We ran PBEsol, at 300 K with vibrations, on the crystal relaxed again in that on rhombohedral lanthanum aluminium oxide and found that its V/N is 10.9 Å^3/atom. Measurements on it find a volume of 11.05 Å³/atom (diffraction).

When HoPt2 in Fd-3m is calculated with rVV10, the V/N is 19.4 Å^3/atom. Measurements on it find a volume of 18.19 Å³/atom (diffraction).